{"compound": "3C-silicon carbide", "space_group": "F-43m", "measured": "volume = 10.35 Å³/atom (diffraction)", "method": "r²SCAN+D4", "average volume per atom [Å3/atom]": 10.3}